Remeika phase Pr3Rh4Sn13: calculated and measured properties

Volume. Calculations give 23.34 Å³/atom with r²SCAN. Measurements give 22.80 Å³/atom (diffraction).